Calculated properties

According to PBEsol, BaZn2P2 (P-3m1) has a cell volume per atom of 21.4 Å³ per atom. Experimentally, BaZn2P2 (I4/mmm) has a volume of 21.37 Å³/atom (diffraction).
According to GFN1-xTB (tight binding), Ga4P2AsSb (P3m1) (-1.5% biaxial strain in the (0001) plane) has a strain energy of 4.803 meV/atom and a ⟨σ∥⟩ (tension positive) of -2.155 GPa.